First-principles data

We ran SCAN on TaWS2Se2 (space group P3m1) and found that its calculated energy gap is 0.00 eV.

We ran PBEsol on SnReS2Te2 (space group P3m1) and found that its density of states N(E) averaged over approximately EF ± 0.2 eV is 0.695 states/eV per atom.

We ran PET-MAD-S 1.6 (machine-learned potential) on CaHg5 (space group F-43m) (remark: without LO-TO splitting) and found that its ω_max(Γ) is 125 cm^-1.

We ran PBE on HfTiC2 (space group P4/mmm) and found that its incompressibility is 248 GPa.

We ran PET-OMat-S (machine-learned potential) on a sheet of InScSTe2 (-2% biaxial strain in its plane) (remark: without LO-TO splitting) and found that its ω_max(Γ) is 283 cm^-1.

We ran RPBE on NaLiSb2F12 (space group R-3m) (biaxial ε∥ = +0.8%, (10-10) plane) and found that its strain energy is 0.230 meV atom⁻¹ and its average in-plane stress (tensile positive) is 0.229 GPa.

We ran HSE06 on Si2C3 (space group I-4m2) (under uniaxial strain of +2.4% in the [001] direction) and found that its calculated minimum direct band gap is 2.666 eV.

We ran PET-OMat-S (machine-learned potential) on Ti2SiGe (space group Pmmm) and found that its volume is 15.5 A^3/atom.

We ran PET-OMat-S (machine-learned potential) on Al2AsSb (space group P3m1) (under uniaxial strain of +1.5% in the [1-100] direction) and found that its lowest zone-centre optic mode frequency (negative when imaginary) is 58.32 cm^-1.

We ran PBE on FeMnNi (space group Fmm2) (+2% uniaxial strain along [100], other dimensions held) and found that its density of states N(E) averaged over approximately EF ± 0.4 eV is 1.354 states/eV per atom, its maximum local spin moment is 2.142 Bohr magnetons, its strain energy is 3.453 meV atom⁻¹ and its stress along the uniaxial loading direction (positive for tension) is 4.536 GPa.

We ran LDA on Re3MoO12 (space group I4mm) (under 6 GPa) (remark: doubtful) and found that its density of states N(E) averaged over approximately EF ± 0.4 eV is 0.181 states/eV per atom.

We ran r2SCAN on TaNb2C3 (space group C2/m) (C2/m order) and found that its calculated energy gap is 0.00 eV.

When HfZrN2 (space group P4/mmm) (+1.6% biaxial strain in the (001) plane) is calculated with PBEsol, the ε⊥ (normal to the (001) plane) is -0.672 %.

We ran CHGNet 0.3.0 (machine-learned potential) on Ti4InAlO2 (space group P-6m2) (under biaxial strain of +1.6% in the (10-10) plane, other dimensions fixed) and found that its strain energy is 5.368 meV atom⁻¹ and its average in-plane stress (tensile positive) is 3.715 GPa.

When ZnSnO3 (space group R32) is calculated with LDA, the calculated minimum direct band gap is 1.254 eV. Experimentally, ZnSnO3 (R-3) has an optical gap of 3.7 eV (at an unstated temperature, by optical absorption).

When BiSbO4 (space group Cmmm) (at 12 GPa) is calculated with r2SCAN, the volume is 13.4 A^3/atom. When BiSbO4 (C2/c) at ambient pressure is measured, the volume is 12.86 Å³/atom (293 K, diffraction).

When NaTlZn2F6 (space group Pmm2) is calculated with WC (remark: doubtful), the reciprocal of the direction-averaged inverse hole effective mass is 1.508 m_0.

When Ge3N4 (space group P31c) (under biaxial strain of +2% in the (0001) plane, other dimensions fixed) is calculated with PET-OMat-S (machine-learned potential), the strain energy is 12.07 meV atom⁻¹ and the average in-plane stress (tensile positive) is 7.369 GPa.

When MgAl2O4 spinel (space group Fd-3m) is calculated with r2SCAN, the calculated minimum direct band gap is 6.144 eV.

When AlB7N8 (space group Cm) (under 1 GPa) is calculated with vdW-DF-C09, the calculated energy gap is 1.63 eV.

When a sheet of SnGeSe2 (uniaxial strain εxx = +1%, x ∥ shortest lattice vector) is calculated with rev-vdW-DF2 (remark: doubtful), the conduction band minimum below the vacuum level is 3.84 eV.

We ran PBE+D3 on wurtzite GaP (under biaxial strain of +1.5% in the (0001) plane, other dimensions fixed) and found that its calculated minimum direct band gap is 1.113 eV. When GaP (P63mc) is measured, the band gap is 2.19 eV (nanostructure, film, 10 K, photoluminescence excitation).

We ran rev-vdW-DF2 on PbSi2C2Sn (space group P3m1) and found that its density ρ is 6.666 g cm⁻³, its mean nearest-neighbour distance is 2.121 angstrom, its cell length a is 3.156 angstrom, its c lattice constant is 11.73 angstrom and its average distance from the Pb site to its first coordination shell is 2.814 angstrom.

We ran PBEsol on HfTiNbVN4 (space group P2/m) (lattice fixed to that of HfTiTaNbN4) and found that its net magnetic moment μ is 0.07 μB per atom.

When γ-Li3PO4 is calculated with HSE06, the calculated energy gap is 7.81 eV. Experimentally, it has a band gap of 8.0 eV (γ, single crystal).

We ran HSE06@PBE on In4Te2SeS (space group P3m1) (biaxial ε∥ = -1%, (0001) plane) and found that its calculated energy gap is 0.60 eV.

We ran PET-OMat-S (machine-learned potential) on Y3AlIn2N6 (space group P31m) and found that its lowest zone-centre optic mode frequency (negative when imaginary) is 110.7 cm^-1.

We ran AM05 on HfTaN (space group Pm) (remark: doubtful: it includes the strain energy of another functional's geometry) and found that its formation energy is -1.14 eV/atom.

We ran PBEsol on Y6ScAlN8 (space group P2/m) (under uniaxial strain of +0.5% in the [100] direction) and found that its volume is 13.2 A^3/atom.

We ran LDA on SnGeO2 (space group P4/nmm) (+0.8% biaxial strain in the (001) plane) and found that its volume is 14.8 A^3/atom.

We ran r2SCAN on NaFeO2 (space group R-3m) (ε = +1.6% along [0001], all other strain components zero) and found that its net magnetic moment μ is 1.25 μB per atom.

We ran PET-OMat-S+D3(BJ) (machine-learned potential) on SnO (space group Pmn21) (under uniaxial strain of -1% in the [001] direction) and found that its strain energy is 0.140 meV atom⁻¹ and its stress along the uniaxial loading direction (positive for tension) is -0.215 GPa.